GeSi3 [P-4m2] (+1% biaxial strain in the (100) plane) was studied in HSE06@PBE, where its calculated band gap equals 0.84 eV.
In the lab, unstrained In2S3 (β, I41/amd) shows a band gap of 2.0 eV. Within PBE0, corundum-type indium(III) sulfide ((0001) in-plane biaxial strain of +1.6%) (remark: doubtful: the step to a band edge, which was taken from another method's bands, may not hold here) is found to have a calculated band gap of 1.69 eV.
SrSeO4 [F-43m] was studied in DFT-PBEsol, where its calculated band gap equals 3.01 eV.
Cd4SSe3 [Cm, no. 8] (uniaxial [010] strain of +2%) was studied in DFT-r2SCAN, where its calculated band gap equals 1.19 eV.
Within PBE0@PBE, MgZnSn2O6 [R3, no. 146] is found to have a calculated band gap of 4.54 eV.
In experiments on S (orthorhombic, Fddd), the band gap is 2.6 eV. sulfur [P3121, no. 152] was studied in PBEsol+D3, where its calculated band gap equals 1.18 eV.
La2Y3LuO9 [Cm, no. 8] ((100) in-plane biaxial strain of -3%) was studied in DFT-PBE, where its calculated band gap equals 3.60 eV.
In the lab, GaTe0.5Se0.5 (alloy, monoclinic, C2/m) shows a band gap of 1.8 eV (nanostructure, photoluminescence). Ga2TeSe [P3m1, no. 156] was studied in PBE+D3(BJ), where its calculated band gap equals 0.22 eV.
Within PBE+D3(BJ), Na6MgO4 [P63mc, no. 186] is found to have a calculated band gap of 1.99 eV.
Within DFT-PBEsol, Ga2AlP2As [P3m1, no. 156] is found to have a calculated band gap of 1.07 eV.
Within DFT-PBE, Sc4InN5 [C2/m] (+2% biaxial strain in the (001) plane) is found to have a calculated band gap of 0.67 eV.
A two-dimensional crystal of InGe2SbS5 was studied in AM05, where its calculated band gap equals 0.85 eV.
Mg4SSe3 [R3m, no. 160] was studied in r2SCAN+D3(BJ)+SOC, where its calculated band gap equals 3.30 eV.
Cs2AgInCl6 double perovskite [Fm-3m] (+1.5% biaxial strain in the (001) plane) was studied in GLLB-SC, where its calculated band gap equals 2.20 eV.
WMoS6 [P4mm] was studied in DFT-PBE, where its calculated band gap equals 0.00 eV.
As measured, LaNbO4 (C2/c) has an optical gap of 4.35 eV (from a fit that allows for excitons, at an unstated temperature, by diffuse reflectance, on a powder). scheelite lanthanum niobate ((001) in-plane biaxial strain of +1.5%) was studied in DFT-HSE06 (remark: doubtful: the step to a band edge, which was taken from another method's bands, may not hold here), where its calculated band gap equals 5.69 eV.
Mo4S5Se3 [P3m1, no. 156] ((0001) in-plane biaxial strain of +2%, no out-of-plane cell relaxation) was studied in r2SCAN+D3(BJ) (remark: doubtful: the gap is so narrow that the bands may be crossed or inverted), where its calculated band gap equals 0.13 eV.
Within LDA (VWN), AgCuRu [P3m1, no. 156] (fixed AgCuAl cell) is found to have a calculated band gap of 0.00 eV.
Within HSE06@PBE, Cd5ZnS5Se [P2, no. 3] (uniaxial [001] strain of +1.5%) is found to have a calculated band gap of 1.92 eV.
In experiments on GaAlO3 (alloy, R-3c), the band gap is 6.45 eV (film, XPS energy-loss onset). Within PBE0@PBE, GaAlO3 [Cm, no. 8] is found to have a calculated band gap of 5.80 eV.
Ge3Si5 [Cm, no. 8] (uniaxial [100] strain of +1.5%) was studied in PBE0@PBE, where its calculated band gap equals 1.50 eV.
GeSi2 [Cm, no. 8] was studied in HSE06@PBE, where its calculated band gap equals 1.06 eV.
Within DFT-PBE, TaCl4 [P4/mcc] is found to have a calculated band gap of 0.00 eV.
Hg7S4Se3 [R3m, no. 160] was studied in PBEsol+D3(BJ), where its calculated band gap equals 0.00 eV.
TaWMo2Se8 [Cm, no. 8] (uniaxial [001] strain of +1.5%) was studied in DFT-PBE, where its calculated band gap equals 0.00 eV.
Within DFT-PBEsol, PtVSi [P63/mmc] (+1.5% biaxial strain in the (0001) plane) is found to have a calculated band gap of 0.00 eV.
SnSi3 [P3m1] (-1.6% biaxial strain in the (0001) plane) was studied in WC, where its calculated band gap equals 0.00 eV.
Within DFT-PBEsol, MnRu3Pt2Pd2 [Pmmm, no. 47] (fixed MnFe3Pt2Pd2 cell) is found to have a calculated band gap of 0.00 eV.
manganese(II) pyrophosphate [P21/c, no. 14] was studied in DFT-HSE06 (remark: not the ground state), where its calculated band gap equals 4.61 eV.
In the lab, Al0.5Ga1.5O3 (alloy, monoclinic beta, C2/m) shows a band gap of 5.15 eV (film, XPS energy loss onset). Within PBE0@PBE, Ga3AlO6 [Cm, no. 8] ((100) in-plane biaxial strain of -0.5%) is found to have a calculated band gap of 4.93 eV.
Within TPSS, TiPdGe [P4/nmm, no. 129] (fixed MoPdGe cell) is found to have a calculated band gap of 0.00 eV.
Within r2SCAN+rVV10, copper peroxide [Cmcm, no. 63] is found to have a calculated band gap of 0.00 eV.